rutile-type OsO2 | SevenNet-l3i5 (machine-learned potential) | atomic volume 11.0 Å³/atom; vs experiment: volume = 10.75 Å³/atom (diffraction)
AlBN2 (space group P-4m2), +4.5% shear strain between [001] and [100] | LDA | direction-averaged hole mass m_h (harmonic mean) 1.263 m_0
InAl2As2Sb (space group I-4m2) | RPBE | effective mass of electrons 0.05 m_0
MgZnO2 (space group R3m) | GGA-PBEsol | elastic stiffness constant C33 221.9 GPa | elastic stiffness constant C44 35.64 GPa | ν_VRH 0.357 | polycrystalline longitudinal elastic wave velocity v_l 6.648 km s⁻¹ | shear sound speed (polycrystalline) 3.134 km s⁻¹ | Debye temperature (elastic) 460.9 K
zinc-blende SiGe | GFN1-xTB (tight binding) | effective mass of electrons 0.30 m_0
palladium zirconium silicide (Pd2ZrSi2) (space group I4/mmm), on the lattice of Fe2ZrSi2 | GGA-PBEsol | density of electronic states g(E) within roughly 0.2 eV on either side of the Fermi level 0.421 states/eV per atom
beta-Sn (space group I41/amd), -2.4% biaxial strain in the (001) plane, other dimensions held | GFN1-xTB (tight binding) | E_strained − E_unstrained 22.90 meV per atom | average in-plane normal stress (+ tensile, − compressive) -7.488 GPa
hexagonal LaCl3 (space group P63/m), -4.5% biaxial strain in the (0001) plane, other dimensions held | HSE | calculated band gap 5.72 eV; vs experiment: unstrained LaCl3 (P63/m): band gap = 7.0 eV